Computed values

With MACE-MPA-0 (machine-learned potential), we obtain for C40 VSi2 [P6222] (+2% biaxial strain in the (11-20) plane, other dimensions held) a frequency of the lowest Γ-point optical mode (negative values denote imaginary frequencies) of 180.8 cm⁻¹. Calculations on tetragonal CFeY₂Zn [P4/mmm, #123] (uniaxially strained by +3.6% along [110]) with PET-OMat-S (machine-learned potential) yield a volume per atom of 18.3 Å³/atom. Calculations on double perovskite strontium aluminum tantalate [Fm3̄m, #225] with PBEsol (remark: without LO-TO splitting) yield a highest Γ-point phonon frequency of 858 cm⁻¹. With PBEsol, we obtain for RhIr2 [I4/mmm] a room-temperature resistivity of 5.1 μΩ cm. With PBEsol, we obtain for cubic AlBaNbO₆Sr [F4̄3m, #216] an extraordinary minus ordinary refractive index of 0.000. Experimentally, unstrained ZnS (zincblende, F-43m) has a band gap of 3.85 eV (19 K, measured value quoted from literature). With GW (G0W0 from HSE06), we obtain for sphalerite (zinc sulfide) ((110) plane strained biaxially by +2%, remaining dimensions unchanged) a calculated band-gap energy of 3.64 eV. With r2SCAN+D3(BJ)-ATM, we obtain for MgZnGeSiP4 [I-4] a heat of formation of -0.38 eV atom⁻¹. With Stillinger-Weber (force field), we obtain for Zn2SSe [I-42d] (-0.5% biaxial strain in the (110) plane) a total energy per atom referenced to zero strain of 0.496 meV per atom and a mean in-plane stress σ_∥ (positive = tensile) of -0.746 GPa. Calculations on Sr2Cd2SiGe [P4mm] with PBEsol (remark: doubtful) yield a 300 K lattice-scattering resistivity in the basal plane of 52.54 μΩ cm, a phonon-induced electrical resistivity in the c direction at 300 K of 271.9 μΩ cm, an EPC constant λ of 0.252 and a mean free path of electrons at 300 K of 8.848 nm. With PET-OMat-S+D3(BJ) (machine-learned potential), we obtain for MgZn4S3Te2 [Imm2] a frequency of the lowest Γ-point optical mode (negative values denote imaginary frequencies) of 35.29 cm⁻¹. With HSE06, we obtain for hexagonal Al₅Rh [P6̄2m, #189] a volume per atom of 15.0 Å³/atom. Calculations on orthorhombic Pb₃Si₃Sn₂ [Cmm2, #35] ((001)-plane biaxial strain: -0.5%) with HSE06 yield a N(E) within ~0.2 eV of E_F of 0.085 states/eV per atom, a total energy per atom referenced to zero strain of 0.339 meV per atom and a mean in-plane stress σ_∥ (positive = tensile) of -0.381 GPa. Calculations on Al3As2Sb [P3m1] with LDA yield a directionally averaged hole effective mass (harmonic mean) of 0.232 mₑ. With HSE06, we obtain for tetragonal GeTa₂ [I4/mcm, #140] a N(E) within ~0.2 eV of E_F of 0.434 states/eV per atom. With PBEsol, we obtain for Sc3GaN4 [I4/mmm] (at 10 GPa) (remark: without LO-TO splitting) a highest Γ-point phonon frequency of 591 cm⁻¹. Calculations on rhombohedral AlAs₃In₃P [R3m, #160] (uniaxially strained by +3% along [11̄00]) with HSE06 yield a calculated band-gap energy of 0.86 eV. With HSE06, we obtain for cubic AlCrNiTi [F4̄3m, #216] (remark: without LO-TO splitting) a highest Γ-point phonon frequency of 319 cm⁻¹. With LDA, we obtain for SnZr2Se3Te3 [Cm] a N(E) within ~0.2 eV of E_F of 0.302 states/eV per atom. With PBEsol, we obtain for tetragonal AuCuY₂ [P4/mmm, #123] a c13 of 67.74 GPa, a c33 of 132.0 GPa, a c44 of 40.04 GPa, a direction-averaged Drude plasma frequency of 4.898 eV, a ħω_p,ab of 4.740 eV and a Drude plasma energy ħω_p along the c axis of 5.199 eV. Calculations on orthorhombic AlNb [Cmmm, #65] with PBEsol yield a N(E) within ~0.2 eV of E_F of 0.473 states/eV per atom, a mean magnitude of the group velocity on the Fermi surface of 5.250 10⁵ m/s, a direction-averaged Drude plasma frequency of 5.462 eV and a ⟨ρλ⟩ (orientational average) of 11.39 10⁻¹⁶ Ω m². With BEEF-vdW, we obtain for hexagonal Si₃Zn [P6̄m2, #187] a product of resistivity and electron mean free path in the ab plane of 4.338 10⁻¹⁶ Ω m² and a ρ_0 × λ (∥ c) of 6.064 10⁻¹⁶ Ω m². Calculations on tetragonal Mo₅V₃ [P4/mmm, #123] (under 8 GPa pressure) with HSE12s+SOC (remark: doubtful: the average over energy may be far from the value at the Fermi level itself, and can even change the other way) yield a N(E) within ~0.2 eV of E_F of 0.461 states/eV per atom. With HSE06+BSE, we obtain for zircon lutetium orthovanadate (uniaxially strained by +1.2% along [001]) (remark: doubtful) a binding energy E_b of the lowest-energy direct exciton of 1.038 eV and a refractive index at λ = 589 nm from the Bethe–Salpeter equation of 2.201. Calculations on orthorhombic TaW₃ [Immm, #71] ((001)-plane biaxial strain: -2%) with HSE06 yield a N(E) within ~0.2 eV of E_F of 0.313 states/eV per atom, a mean magnitude of the group velocity on the Fermi surface of 8.621 10⁵ m/s, a total energy per atom referenced to zero strain of 21.34 meV per atom and a mean in-plane stress σ_∥ (positive = tensile) of -10.81 GPa. With TM, we obtain for CrSbF6 [R-3] a heat of formation of -2.54 eV atom⁻¹. Calculations on Hf2TaIr [P4/mmm] (on the lattice of Hf2TaNi) with optB88-vdW yield a N(E) within ~0.2 eV of E_F of 0.902 states/eV per atom and a mean magnitude of the group velocity on the Fermi surface of 3.471 10⁵ m/s. With SevenNet-l3i5 (machine-learned potential), we obtain for monoclinic CoNiPd₂ [C2/m, #12] (remark: without LO-TO splitting) a highest Γ-point phonon frequency of 257 cm⁻¹. Calculations on hexagonal BaCuP [P6₃/mmc, #194] with HSEsol (remark: doubtful) yield a calculated direct gap E_g,dir of 0.815 eV. With optB88-vdW, we obtain for orthorhombic MoN₂Zr [Pmmn, #59] (at the lattice parameters of ZrTiN₂) a calculated band-gap energy of 0.00 eV. With optB86b-vdW+U, we obtain for cubic O₈Pb₆Si [F4̄3m, #216] a directionally averaged hole effective mass (harmonic mean) of 2.154 mₑ. Calculations on orthorhombic BCoNi [Fmmm, #69] with r2SCAN yield a magnetic moment per atom of 0.48 μ_B/atom. With AM05, we obtain for HfZrSi [P4/nmm] a heat of formation of -0.67 eV atom⁻¹.